Computed values

With HSEsol, we obtain for NiSO₄·H₂O in C2/c, #15 a lattice constant a of 6.652 Å, a lattice constant b of 7.683 Å, a lattice constant c of 7.348 Å and a cell angle β of 116.63 degrees. When it is measured, a = 6.829, b = 7.605, c = 7.463 Å (monoclinic kieserite type (alpha), single crystal, 293 K, C2/c setting, single-crystal XRD, on the paper's own axes).

Calculations on hexagonal YAlO3 in P63/mmc with r2SCAN yield a lattice constant a of 3.456 Å and a lattice constant c of 11.365 Å. As measured, it has a = 3.678, c = 10.52 Å (hexagonal).

With rVV10, we obtain for cristobalite-like BPO₄ a lattice constant a of 4.351 Å and a lattice constant c of 6.713 Å. Experiment gives BPO4 (I-4) a = 4.33 Å (powder, X-ray diffraction).

With rev-vdW-DF2, we obtain for Ca₅(BO₃)₃F in Cm, #8 a lattice constant a of 8.131 Å, a lattice constant b of 16.080 Å, a lattice constant c of 3.528 Å and a cell angle β of 100.64 degrees. In the lab, Ca5(BO3)3F (Cm) shows a = 8.129, b = 16.051, c = 3.539 Å (diffraction structure determination, on the paper's own axes).

Calculations on MnWO₄ in P2/c, #13 with r2SCAN yield a lattice constant a of 4.777 Å, a lattice constant b of 5.749 Å, a lattice constant c of 4.981 Å and a cell angle β of 91.04 degrees. In the lab, it shows a = 4.823, b = 5.753, c = 4.992 Å (monoclinic wolframite, 1.5 K, diffraction, on the paper's own axes).

Calculations on V2GeC in P63/mmc with r²SCAN-L yield a lattice constant a of 3.015 Å and a lattice constant c of 12.044 Å. In experiments on V2GeC (P63/mmc), a = 3, c = 12.25 Å (MAX phase).

Calculations on K₂EuGeSe₅ in P2₁/c, #14 with optB88-vdW yield a lattice constant a of 11.868 Å, a lattice constant b of 9.960 Å, a lattice constant c of 8.813 Å and a cell angle β of 89.61 degrees.

Calculations on Fe₂(SeO₃)₃ in P6₃/m, #176 with HSEsol yield a lattice constant a of 7.894 Å and a lattice constant c of 7.273 Å. Experimentally, it has a = 7.872, c = 7.326 Å (single crystal, single-crystal X-ray diffraction).

Calculations on β-NaFeO₂ with B3LYP yield a lattice constant a of 5.744 Å, a lattice constant b of 7.087 Å and a lattice constant c of 5.450 Å. When it is measured, a = 5.672, b = 7.136, c = 5.377 Å (diffraction, on the paper's own axes).

Calculations on SrFe₂As₂ in I4/mmm, #139 with HSE06+D3 yield a lattice constant a of 3.925 Å and a lattice constant c of 12.670 Å. In the lab, SrFe2As2 (I4/mmm) shows a = 3.924, c = 12.364 Å (diffraction).

With rev-vdW-DF2, we obtain for perovskite YFeO₃ a lattice constant a of 5.631 Å, a lattice constant b of 7.570 Å and a lattice constant c of 5.252 Å. In the lab, it shows a = 5.591, b = 7.604, c = 5.282 Å (powder XRD, on the paper's own axes).

Calculations on B2 LuIr with PBEsol yield a lattice constant a of 3.312 Å. In the lab, LuIr (Pm-3m) shows a = 3.33 Å (CsCl type).

Calculations on EuTiO₃ in Pm-3m, #221 with r2SCAN yield a lattice constant a of 3.907 Å. As measured, it has a = 3.89 Å (cubic perovskite).

Calculations on AgBiP₂S₆ in P-1, #2 with r2SCAN (remark: it relaxed far from the starting structure) yield a lattice constant a of 6.460 Å, a lattice constant b of 7.340 Å, a lattice constant c of 9.816 Å and a cell angle α of 93.81 degrees. Measurements on it find a = 6.383, b = 7.144, c = 9.537 Å (single crystal, 298 K, single-crystal X-ray diffraction, on the paper's own axes).

With HSEsol, we obtain for B1 BaO a lattice constant a of 5.474 Å. In the lab, it shows a = 5.524 Å.

Calculations on rhombohedral perovskite CsGeBr₃ with r²SCAN-L yield a lattice constant a of 7.912 Å and a lattice constant c of 10.058 Å. As measured, it has a = 7.905, c = 9.976 Å (powder X-ray diffraction).

Calculations on C15 TaCo₂ in Fd-3m, #227 with r2SCAN yield a lattice constant a of 6.754 Å. In the lab, it shows a = 6.761 Å (C15, 298 K).

With BLYP, we obtain for rock-salt ZrN a lattice constant a of 4.647 Å. Experimentally, it has a = 4.567 Å (NaCl type).

With PBE, we obtain for rutile CrO₂ a lattice constant a of 4.444 Å and a lattice constant c of 2.921 Å. In the lab, it shows a = 4.41, c = 2.91 Å (tetragonal).

Calculations on Hf₃Ge₂ in P4/mbm, #127 with LAK yield a lattice constant a of 7.178 Å and a lattice constant c of 3.745 Å. As measured, it has a = 7.06, c = 3.72 Å (U3Si2 type).

Calculations on cubic BaZrO3 in Pm-3m with HSE06+D3 yield a lattice constant a of 4.160 Å. In the lab, it shows a = 4.18 Å (cubic perovskite, single crystal XRD).

With B3LYP, we obtain for NdAlGe in I4₁md, #109 a lattice constant a of 4.321 Å and a lattice constant c of 14.720 Å. When it is measured, a = 4.236, c = 14.657 Å (LaPtSi-type tetragonal, 300 K, powder XRD).

Calculations on lacunar spinel GaNb₄S₈ with rev-vdW-DF2 yield a lattice constant a of 9.993 Å. Experimentally, it has a = 9.987 Å (50 K, diffraction).

Calculations on LiNO₃ in R-3c, #167 with PBE yield a lattice constant a of 4.760 Å and a lattice constant c of 15.457 Å. Experimentally, LiNO3 (R-3c) has a = 4.68, c = 15.23 Å (G0_1 type).